First-principles data

formula & space group & theory & cell volume per atom [Å³ per atom] & observed \\
\hline
KSrCO3F & P-6m2 & SevenNet-0+D3(BJ) (machine-learned potential) & 16.2 & volume 16.07 Å³/atom (293 K, diffraction) \\